Compound  Symmetry  System  Theory  Result  measured
D022 TaAl3  I4/mmm  -  PBE  cell volume per atom 16.0 Å^3/atom  volume = 15.75 Å³/atom (293 K, diffraction)
NaNbO2S  P4/mmm  at 15 GPa  SevenNet-0 (machine-learned potential)  cell volume per atom 14.4 Å^3/atom  -
rock-salt LiCl  -  -  PBE0  calculated minimum direct energy gap 8.372 eV  band gap = 9.4 eV (NaCl structure)
Al2PAs  P3m1  -1.5% biaxial strain in the (11-20) plane  SevenNet-0 (machine-learned potential)  strain energy 4.167 meV per atom; mean in-plane stress σ∥ (positive = tensile) -1.993 GPa  -